First-principles data

We ran DFT-PBEsol on AlNTi2 MAX phase and found that its volume is 12.9 A^3/atom.
When SrSn2Se4 (Fdd2) is measured, the volume is 28.99 Å³/atom (293 K, diffraction). We ran r²SCAN+D4 on SrSn2Se4 (space group Fdd2) (remark: it relaxed far from the starting structure) and found that its volume is 30.5 A^3/atom.
When CrF3 (space group R-3c) is calculated with PBE+U, the volume is 12.4 A^3/atom.
When O20P5Rb3Ti3 (space group Pca2_1) is calculated with DFT-PBEsol, the volume is 13.9 A^3/atom.
As measured, HfRh (Pm-3m) has a volume of 16.80 Å³/atom (diffraction). When HfRh (space group Pm-3m) is calculated with DFT-r2SCAN, the volume is 17.1 A^3/atom.
In the lab, MnPd (Pm-3m) shows a volume of 15.63 Å³/atom (diffraction). When MnPd (space group Pm-3m) is calculated with optB86b-vdW, the volume is 14.2 A^3/atom.
In experiments on As2Os (Pnnm), the volume is 16.82 Å³/atom (diffraction). When omeiite (As2Os) is calculated with vdW-DF2, the volume is 19.2 A^3/atom.
Experiment gives Al2Ce (Fd-3m) a volume of 21.74 Å³/atom (diffraction). We ran r²SCAN0 on cubic Laves phase Al2Ce and found that its volume is 22.0 A^3/atom.
We ran PBE+U on chalcopyrite AgFeSe2 (space group I-42d) and found that its volume is 25.3 A^3/atom.
Experimentally, Au (Fm-3m) has a volume of 16.96 Å³/atom (diffraction). When Au (space group Fm-3m) is calculated with r²SCAN, at 300 K with vibrations, the volume is 17.8 A^3/atom.
In the lab, Li2O6TeW (P21/c) shows a volume of 12.21 Å³/atom (293 K, diffraction). We ran revPBE+D3 on Li2O6TeW (space group P2_1/c) and found that its volume is 12.0 A^3/atom.
When Fe2P-type Pt2Ge (space group P-62m) is calculated with AM05, the volume is 15.1 A^3/atom.
When AlN3Ti4 (P63/mmc) is measured, the volume is 11.33 Å³/atom (diffraction). When 413 MAX phase AlN3Ti4 is calculated with vdW-DF3-opt2, the volume is 11.2 A^3/atom.
As measured, FeSi2 (Cmce) has a volume of 12.54 Å³/atom (diffraction). When FeSi2 (space group Cmce) is calculated with DFT-HSE06, the volume is 12.1 A^3/atom.
We ran DFT-r2SCAN on LaRu4Sb12 (space group Im-3) and found that its volume is 24.0 A^3/atom.
Measurements on INa (Fm-3m) find a volume of 33.90 Å³/atom (diffraction). When rocksalt INa is calculated with DFT-r2SCAN, the volume is 33.7 A^3/atom.